DFT results

Within hybrid DFT (HSE06), MgCdZn3S5 (space group R3m) is found to have a computed band gap of 2.88 eV.
Within PET-OMat-S (machine-learned potential), SrPtCuZn (space group R3m, #160) is found to have a bulk modulus of 52 GPa.
Within PET-MAD-S 1.6 (machine-learned potential), KTlH2F4 (space group I422) is found to have a shear modulus (Hill average) of 10.41 GPa, a Young's modulus (Hill average) of 28.17 GPa, an elastic constant C11 of 45.05 GPa, an elastic constant C12 of 25.90 GPa, an elastic constant C13 of 23.90 GPa and an elastic constant C33 of 50.89 GPa.
Within PET-OMat-S (machine-learned potential), Hf₄CN₃ (space group P-3m1, #164) is found to have a lowest optical phonon at the zone centre (negative if imaginary) of 77.55 cm⁻¹.
Pt₇Ni₂ (space group P-31m, #162) (under biaxial strain of +0.8% in the (11-20) plane) was studied in DFT (r2SCAN) (remark: without LO-TO splitting), where its highest zone-center phonon equals 196 cm-1.
Within HSE12, BaBi₂Se₄ (space group R-3m, #166) is found to have a computed smallest direct gap of 1.351 eV.
Within HISS+SOC, AuCu₂Sn (space group I-4m2, #119) is found to have a density of states within about 0.2 eV of the Fermi level of 0.189 states/eV per atom.
CdZnSSe (space group Pmm2, #25) was studied in PBEsol+D3(BJ), where its computed smallest direct gap equals 0.984 eV. Experiment gives Cd0.5Zn0.5S0.5Se0.5 (wurtzite, P63mc) a band gap of 2.45 eV (film, 300 K, optical transmission).
KTaF6 (space group Fm-3m) was studied in HSE06+BSE, where its binding energy of the lowest direct exciton equals 4.842 eV, its energy of the lowest bright exciton equals 4.566 eV and its refractive index at 589 nm with excitons equals 1.398.
Within PET-MAD-S 1.6+D3(BJ) (machine-learned potential), SrC₂ (space group C2/m, #12) is found to have a volume of 19.1 Å³/atom. When SrC2 (I4/mmm) is measured, the volume is 19.09 Å³/atom (diffraction).
HfNbSi₂C₄ (space group P3m1, #156) was studied in DFT-PBEsol, where its elastic constant C33 equals 366.7 GPa, its elastic constant C44 equals 22.16 GPa and its Poisson's ratio (Hill average) equals 0.364.
Within PET-MAD-S 1.6 (machine-learned potential), RaPdCl₆ (space group R-3m, #166) is found to have a volume of 27.1 Å³/atom.
Within CHGNet 0.3.0 (machine-learned potential), Pb₃SnSe₄ (space group R-3m, #166) (remark: without LO-TO splitting) is found to have a highest zone-center phonon of 107 cm-1.
Within DFT (r2SCAN), KNaYScSe₄ (space group P2/m, #10) is found to have a static dielectric constant of 16.7.
V2H (space group I41/amd) was studied in hybrid DFT (HSE06), where its density of states within about 0.4 eV of the Fermi level equals 0.530 states/eV per atom.
ZrS₂ (space group P6₃mc, #186) was studied in r2SCAN+D3(BJ) (remark: without LO-TO splitting), where its highest zone-center phonon equals 354 cm-1. In the lab, ZrS2 (P-3m1) shows a highest zone-centre phonon of 335 cm⁻¹ (Raman at room temperature).
Within DFT-PBEsol, SrCaBeP2 (space group Cmc21) is found to have an electron effective mass of 0.40 m_e.
WPt₂Ni (space group P4/mmm, #123) was studied in DFT (r2SCAN), where its magnetic moment equals 0.46 μB/atom.
Na₂CaSnSTe₃ (space group Cm, #8) (ε_biax = +3% in the (100) plane, all other strains zero) was studied in hybrid DFT (HSE06), where its computed band gap equals 1.72 eV.
Within DFT (r2SCAN), InGaSb2 (space group R3m) is found to have a lowest optical phonon at the zone centre (negative if imaginary) of 30.73 cm⁻¹, a mean lattice thermal conductivity at 300 K of 11.56 W/(m K), a lattice thermal conductivity across the c axis at 300 K of 12.53 W/(m K) and a mean lattice thermal conductivity at 300 K with a single isotope of each element of 11.68 W/(m K). In the lab, Ga0.5In0.5Sb (alloy, F-43m) shows a thermal conductivity of 0.053 W/(cm K) (polycrystal, 300 K).
Al₅P₄As (space group Imm2, #44) was studied in PET-MAD-S 1.6 (machine-learned potential), where its shear modulus (Hill average) equals 46.08 GPa, its Young's modulus (Hill average) equals 115.3 GPa, its Poisson's ratio (Hill average) equals 0.251, its Vickers hardness (empirical estimate) equals 6.959 GPa, its longitudinal speed of sound in a polycrystal equals 7.239 km/s and its transverse speed of sound in a polycrystal equals 4.177 km/s.
Within PET-OMat-S (machine-learned potential), TiNbN2 (space group Pmma) (remark: without LO-TO splitting) is found to have a highest zone-center phonon of 706 cm-1.
Ge₃SbGaTe₆ (space group R3m, #160) was studied in DFT (LDA), where its density of states within about 0.4 eV of the Fermi level equals 0.349 states/eV per atom.
Within PBEsol+DMFT, PdSbAs (space group Pmn2₁, #31) is found to have a largest lasting moment of a d shell in the paramagnet of 0.009 μB, a largest instantaneous moment of a d shell of 0.819 μB and a mass enhancement of the quasiparticles of 1.012.